PdGeS in P2_13, temperature: 300 by r2SCAN+rVV10 => lattice thermal conductivity along c at 300 K by the Boltzmann equation in r2SCAN 19.95 W/(m K)
Ca2GeO4 in Cmce by DFT (r2SCAN) => magnetic moment 0.00 μB per atom
La3Ag3Bi4 in I-43d by DFT (r2SCAN) => bulk modulus 62 GPa
Sr3AgCu2O6 in Cmcm by r2SCAN+U => bulk modulus 96 GPa
Hf4CN3 in R-3m by DFT-PBEsol => shear modulus 179 GPa, Young's modulus 441 GPa
CF4 phase II by BSE on r2SCAN => linear dichroism of the F K edge 7.42 Mb, depth of the F K edge's first peak under the conduction band by the Bethe-Salpeter equation 5.8 eV
V2TcC in R-3m by DFT (r2SCAN) => bulk modulus 272 GPa
Tl2SrTiSe4 in P2_12_12 by r2SCAN+rVV10 => density 6.09 g/cm³, energy above competing phases 44 meV/atom, cohesive energy 4.02 eV/atom
β-CuAlO2 by DFT (r2SCAN) => bulk modulus 119 GPa; vs expt.: CuAlO2 (R-3m): bulk modulus 200 GPa (high-pressure X-ray diffraction)
ScHf2Ta3C6 (131) surface in C2/m by DFT (r2SCAN) => surface energy 1.69 J/m²
Y8Pt8O27 in Pmm2 by DFT (r2SCAN) => bulk modulus 201 GPa
stannite Cu2ZnGeTe4 (001) surface by DFT (r2SCAN) => surface energy 0.38 J/m²
Cs2LiCu5Se6 in Pmn2_1 by r2SCAN, from the optical spectrum => plasma energy of the free electrons 2.05 eV
KInSb3P in P21/m by DFT (r2SCAN) => magnetic moment 0.00 μB per atom
(SF3)(BF4) in Pnma, element: S, hole: whole by HSE06, with a whole hole => first inflection of the S K edge in HSE06 2476.1 eV, first peak of the S K edge in HSE06 2476.7 eV, cross-section at the first peak of the S K edge in HSE06 1.139 Mb, tallest peak of the S K edge in HSE06 2476.7 eV
Lu2Mo2O7 in I4_1/a by r2SCAN+U, Reuss's bound at 300 K => Reuss bulk modulus at 300 K by r2SCAN+U 191.3 GPa